| formula | space group | functional | V/N [Å^3/atom] | experimental value |
|---|---|---|---|---|
| rhombohedral KBiSeTe | R3m | HSE | 33.7 | - |
| IrNi2InB | P4/mmm | HSE | 12.5 | - |
| hexagonal ZrC | P6/mmm | MACE-MPA-0 (machine-learned potential) | 13.8 | ZrC (Fm-3m): volume 12.98 Å³/atom (298 K, diffraction) |
| tetragonal K2InH5 | P4/mmm | GGA-PBEsol | 17.2 | - |